First-principles data

Crystal & Symmetry & Case & Functional & Calculated minimum vertical band gap [eV] & measured \\
\hline
orthorhombic GaInCu$_2$Se$_2$S$_2$ & Fmm2 & - & HSE06 & 1.090 & GaInCu2Se2S2 (alloy, I-42d): band gap = 1.56 eV (nanostructure, 295 K, optical absorption) \\
Ca2Ag2SeTeF2 & P4mm & - & vdW-DF3-opt2 & 0.992 & - \\
trigonal CoLaPoO$_6$ & P312 & +3% (0001) biaxial strain & HSE06 & 2.896 & - \\
Ba2SrPbSe4 & P2/m & +0.75% biaxial strain in the (001) plane & WC & 2.163 & - \\
rhombohedral HgGeF$_6$ & R-3 & - & HSE06 & 4.883 & - \\
tetragonal K$_2$PCl$_5$ & I4mm & - & HSE06 & 4.146 & - \\
cubic cadmium sulfide & F-43m & -1% (110) biaxial strain & HSE06 & 1.890 & unstrained CdS (sphalerite, F-43m): band gap = 2.42 eV (298 K) \\
Zr2PtS2Se4 & P3m1 & - & HISS & 1.800 & - \\
monoclinic Cd$_4$K$_2$RbCsAs$_4$ & C2/m & +2.4% strain along the [001] axis, no transverse cell relaxation & LC-ωPBE & 5.222 & - \\
Sn4TiS4Se6 & P3m1 & at 4 GPa & CAM-B3LYP & 3.444 & - \\
half-Heusler yttrium platinum antimonide & - & uniaxial strain ∥ [111]: -2.25% & rSCAN & 0.446 & unstrained YPtSb (F-43m): band gap = 0.16 eV (high-temperature resistivity) \\
rock salt lead sulfide & - & uniaxial strain ∥ [110]: -0.5% & r2SCAN & 0.679 & unstrained PbS (rocksalt, Fm-3m): smallest direct gap = 0.41 eV (300 K, direct) \\
trigonal InBaGeH & P3m1 & fixed SrInGeH cell & HSE06 & 1.227 & - \\
trigonal SnSi$_2$ & P3m1 & (0001) plane strained biaxially by +3.6%, remaining dimensions unchanged & r²SCAN0 & 1.123 & - \\
Pb3Bi2Se6 & R-3m & - & HSE06 & 0.878 & - \\
Na2BeGeSe3S & P1 & +0.75% biaxial strain in the (001) plane & LDA & 2.023 & - \\
In2Ga5P3As4 & R3m & on the lattice of In2Al5P3As4 & r2SCAN & 0.602 & - \\
orthorhombic InScN$_2$ & Pmmn & - & HSE06 & 3.136 & - \\
tetragonal CuKC$_2$ & P4/mmm & - & HSE06 & 3.176 & - \\
rhombohedral Zn$_4$MgSeTe$_4$ & R3m & under 4 GPa pressure & r²SCAN+D4 & 1.362 & - \\
rhombohedral CaBa$_4$Te$_5$ & R-3m & - & HSE06 & 2.779 & - \\
tetragonal ReRb$_2$CsO$_4$ & I-4 & - & PBEsol & 2.042 & - \\
orthorhombic ZnMg$_3$O$_4$ & Pmm2 & under 12 GPa pressure & HSE06 & 4.979 & - \\
Cu2HgSnS4 & I-42m & - & LAK & 0.189 & band gap = 0.9 eV (powder, diffuse reflectance) \\
tetragonal AlBAs$_2$ & P-4m2 & - & LDA & 0.586 & - \\
monoclinic ZrSrP$_2$O$_8$ & C2/m & - & LDA & 4.055 & - \\
hexagonal YCsS$_2$ & P6$_3$/mmc & - & PBEsol+SOC & 2.585 & - \\
HfSn3O8 & Pmmm & - & r²SCAN+D3(BJ) & 2.431 & - \\
tetragonal GaIn$_2$P$_3$ & I-4m2 & -0.75% (001) biaxial strain & DD-r²SCANH & 1.664 & - \\
ScAgSe2 & P3m1 & on the lattice of ScAgS2 & TPSSh & 2.071 & - \\
PdP2 & C2/c & - & HSE06 & 1.390 & - \\
monoclinic Tl$_2$Ca$_2$SrAs$_4$ & C2/m & - & HSE06 & 0.608 & - \\